First-principles data

When SmCuS2 (P21/c) is calculated with r2SCAN meta-GGA, the volume is 19.3 Å³/atom. Measurements on it find a volume of 19.28 Å³/atom (diffraction).

We ran r2SCAN meta-GGA on rock salt niobium mononitride and found that its volume is 10.7 Å³/atom. In experiments on it, the volume is 10.50 Å³/atom (diffraction).

We ran r2SCAN+rVV10 on RbKAu2 (Fm-3m) and found that its volume is 30.9 Å³/atom.

We ran r2SCAN meta-GGA on CsLiMoO4 (lithium cesium molybdate) (F-43m) and found that its volume is 22.3 Å³/atom.

We ran r2SCAN meta-GGA on IrSn (P-62m) and found that its volume is 19.9 Å³/atom. Experiment gives IrSn (P63/mmc) a volume of 19.05 Å³/atom (diffraction).

When Na2LiBP2 (P21/c) is calculated with r2SCAN+rVV10, the volume is 19.9 Å³/atom.

When Lu3InO6 (R-3) is calculated with r2SCAN meta-GGA, the volume is 13.7 Å³/atom.

When NaAgSe (P4/nmm) is calculated with HSE06 hybrid DFT, the volume is 22.0 Å³/atom.

We ran r2SCAN meta-GGA on W3P2S2 (R3m) and found that its volume is 16.6 Å³/atom.

When CaMg2Cd2 (P4/mbm) is calculated with r2SCAN meta-GGA, the volume is 24.4 Å³/atom.

When NiBi6Br (Cm) is calculated with r2SCAN+rVV10, the volume is 31.5 Å³/atom.

When Th2AsO3 (C2/m) is calculated with r2SCAN meta-GGA, the volume is 16.9 Å³/atom.

We ran r2SCAN+rVV10 on IrPoI (C2/m) and found that its volume is 28.8 Å³/atom.

We ran r2SCAN meta-GGA on Li2BaCdSb2 (P3m1) and found that its volume is 27.2 Å³/atom.

When CaMg2As2 (P-3m1) is calculated with HSE06 hybrid DFT, the volume is 23.4 Å³/atom. Measurements on it find a volume of 23.26 Å³/atom (diffraction).

We ran rev-vdW-DF2 on La2TeI2 (R-3m) and found that its volume is 38.2 Å³/atom.